Calculated properties

Formula  Symmetry  System  observed  Theory  Remark  Result
Cs2UI6  P-3m1  -  -  M06-SX  -  net spin moment 0.2 μB/atom
CaLaAgSe3  P2_1/m  -  -  PET-MAD-S 1.6 (machine-learned potential)  -  formation energy per atom -1.7 eV per atom
BaLaCuS2Se  Cmcm  +3% biaxial strain in the (100) plane  -  DFT (PBEsol)  -  volume 27 Å³/atom
SrAg3Al2  P6/mmm  -  -  DFT-LDA  -  density of electronic states g(E) within roughly 0.2 eV on either side of the Fermi level 0.490 states/eV per atom
BaCa3Se4  I4/mmm  -  -  r2SCAN meta-GGA  -  reciprocal of the direction-averaged inverse hole effective mass 0.475 m_0; total energy with respect to the P4/mmm-ordered phase 5.781 meV per atom
Sr2RuCuZn6  C2/m  under biaxial strain of +3% in the (001) plane, other dimensions fixed  -  WC  -  density of electronic states g(E) within roughly 0.2 eV on either side of the Fermi level 0.427 states/eV per atom
As2S2Se  R3m  +1% biaxial strain in the (0001) plane  -  HLE17  -  reciprocal of the direction-averaged inverse hole effective mass 0.627 m_0
C5H5BrClN  Pca21  at 2 GPa  C5H5BrClN (Pca21): a = 14.274, b = 4.44, c = 10.581 Å (297 K, diffraction, on the paper's own axes)  r2SCAN+D3(BJ)  -  a-axis lattice constant 14.22 Å; length of lattice vector b 3.956 Å; cell parameter along the c axis 10.28 Å; mass per unit volume 2.233 g/cm3; avg. NN distance rNN 1.221 Å; shortest H–X distance (X in the first shell) 1.068 Å
Cd4Zn3S6Se  R3m  -  -  DFT (PBEsol)  -  volume 23 Å³/atom
Rb2HfClBr5  I4mm  -  -  WC  -  formation energy per atom -1.8 eV per atom
C28H32CdO9  C2  P = 3 GPa  -  r2SCAN+D3(BJ)  -  electron effective mass 2.59 m_0
vacancy-ordered double perovskite Rb2SeBr6  Fm-3m  +1.2% uniaxial deformation along [111]  -  DD-r2SCANH  -  theoretical lowest direct bandgap 3.639 eV
Fe3Pd2Ni  Imma  under biaxial strain of +1.6% in the (001) plane  -  r2SCAN meta-GGA  -  volume 13 Å³/atom
CoAg2Al2  R3m  ferromagnetic  -  r2SCAN meta-GGA  -  net spin moment 0.3 μB/atom
TiCu3Al  Cmcm  -  -  SG4  -  density of electronic states g(E) within roughly 0.2 eV on either side of the Fermi level 0.441 states/eV per atom
Co4Au5  I4/mmm  -  -  EAM (force field)  doubtful: it relaxed to a cell whose proportions differ from the given one's by over 8%; without LO-TO splitting  highest optical phonon frequency at Γ 192 1/cm
V3Co2  C2/c  -  -  HSE06 hybrid DFT  -  density of electronic states g(E) within roughly 0.4 eV on either side of the Fermi level 0.563 states/eV per atom
Nb6C3N  R3  -  -  MS2  -  density of electronic states g(E) within roughly 0.2 eV on either side of the Fermi level 0.523 states/eV per atom
In5P3As2  C2  -  -  DFT (PBEsol)  -  speed of sound (shear waves, polycrystal) 2.416 km/s; Debye temperature from elastic wave velocities 269.4 K
C4H10Se  P21  -  -  rVV10  -  reciprocal of the direction-averaged inverse hole effective mass 4.850 m_0
In2GaAs3  C2/m  -  -  DFT (PBEsol)  -  a-axis lattice constant 5.670 Å; length of lattice vector b 5.543 Å; cell parameter along the c axis 16.64 Å; mass per unit volume 6.658 g/cm3; avg. NN distance rNN 2.659 Å; angle β between the conventional lattice vectors a and c 90.85 deg
La2GeBr2  R-3m  cell parameters taken from La2SnBr2  -  HSE06+D3  -  theoretical band gap 1.0 eV
Ba2Zn2Pb  C2/c  -  -  PET-OMAD-S (machine-learned potential)  without LO-TO splitting  highest optical phonon frequency at Γ 134 1/cm
MoNi9As2  P4/mmm  -  -  MACE-MPA-0 (machine-learned potential)  -  C44 64.13 GPa; polycrystalline Poisson's ratio ν (Hill average) 0.350; polycrystalline longitudinal sound velocity 5.316 km/s; speed of sound (shear waves, polycrystal) 2.550 km/s; Debye temperature from elastic wave velocities 375.3 K